Calculated properties

La₂NbO₈Ta (C2) | SevenNet-l3i5 (machine-learned potential) | lowest optical phonon at the zone centre (negative if imaginary) 95.47 cm⁻¹
rutile germanium oxide | PET-MAD-S 1.6 (machine-learned potential) | volume 9.3 Å³/atom; vs measured: volume 9.26 Å³/atom (diffraction)
GdSn₃ (Pm-3m) | PBEsol+U (remark: not the ground state; doubtful) | spin polarisation near the Fermi level 5.70 %
Ni₆SnZn (P-6m2) | PBEsol+DMFT | largest lasting moment of a d shell in the paramagnet 0.169 μB | largest instantaneous moment of a d shell 0.988 μB | mass enhancement of the quasiparticles 1.813
Ag₂Al₂S₃Te (C2), +1.6% uniaxial strain along [001], other dimensions held | PBEsol | mean electron effective mass 0.18 m_e
AlBiS (Cmc21), -2% biaxial strain in the (001) plane | MACE-MPA-0 (machine-learned potential) | energy relative to the unstrained cell 5.951 meV/atom | mean in-plane stress, positive in tension -1.800 GPa
Ge₄Ni₄Zr₃ (Immm) | LDA | density of states within about 0.4 eV of the Fermi level 0.449 states/eV per atom
aluminum nitride (F-43m), +3% shear strain between [110] and [001] | LDA | hole mass (harmonic mean over directions) 0.704 m_e | energy relative to the unstrained cell 5.426 meV/atom | shear stress 5.673 GPa
Br₆CsKMo (F-43m) | HISS | calculated band gap 0.00 eV
Al₅GeRu₄ (Cmmm) | PBEsol+SOC | density of states within about 0.2 eV of the Fermi level 0.213 states/eV per atom
Cu₂WZn (P4/mmm) | HSE06 (remark: without LO-TO splitting) | highest zone-center phonon frequency 225 cm-1
Ta2PdSi2 (P4/mbm) | LDA | density of states within about 0.2 eV of the Fermi level 0.508 states/eV per atom
BaTiO3 (Amm2), +3.6% shear strain between [001] and [010] | r2SCAN | mean electron effective mass 0.76 m_e; vs measured: BaTiO3 (P4mm): electron mass 6.5 m_e (n-type)
V2Se3 (C2/m), -0.8% uniaxial strain along [010] | r2SCAN+D3(BJ) | lattice constant a 13.03 Å | lattice constant b 3.171 Å | lattice constant c 11.38 Å | density 5.838 g/cm³ | mean distance to the nearest neighbour 2.455 Å | shortest distance from Se to its first shell of neighbours 2.420 Å
LiRhSi₂ (P4/nmm) | r2SCAN | density 4.755 g/cm³ | mean distance to the nearest neighbour 2.441 Å | lattice constant a 3.551 Å | lattice constant c 9.197 Å | mean distance from the Li site to its 13 nearest neighbours 2.893 Å
Mo₃NbSSe₇ (P3m1) | rVV10 | volume 21.3 Å³/atom
carbon dioxide (P4₂/mnm), started as P41212 | SCAN+rVV10 | energy relative to the P42/mnm structure -0.03 meV/atom
Br₂H₂Se₂TiZr (R3m), -2.25% biaxial strain in the (0001) plane | evGW0@PBEsol | calculated band gap 2.71 eV
InAl4N2As3 (R3m) | PET-OMat-S (machine-learned potential) | bulk modulus 80 GPa
CuPtRhTi (Pmmm), at 6 GPa | PBEsol | density of states within about 0.2 eV of the Fermi level 0.203 states/eV per atom | mean Fermi velocity 4.175 10⁵ m/s
CuAlTe2 (I-42d), -0.8% uniaxial strain along [100] | HSE06 | calculated smallest direct gap 2.222 eV | energy relative to the unstrained cell 0.288 meV/atom | uniaxial stress, positive in tension -0.529 GPa; vs measured: unstrained CuAlTe2 (I-42d): band gap 2.06 eV (approximate)
gamma-tellurium dioxide, +6.75% shear strain between [010] and [100] | HSE06 (remark: doubtful: two programs disagree under PBEsol) | hole mass (harmonic mean over directions) 2.927 m_e
CaFeS₆Sc₂ (R-3) | HSE06 | net magnetic moment 0.20 μB/atom
bcc vanadium, -1% biaxial strain in the (111) plane | r2SCAN | lattice constant a 2.980 Å | density 6.398 g/cm³ | mean distance to the nearest neighbour 2.565 Å | shortest distance from V to its first shell of neighbours 2.565 Å | longest distance from V to its first shell of neighbours 2.625 Å | strain normal to the (111) plane 1.606 %; vs measured: unstrained V (bcc, Im-3m): a = 3.028 Å, density 5.96 g/cm³ (293 K)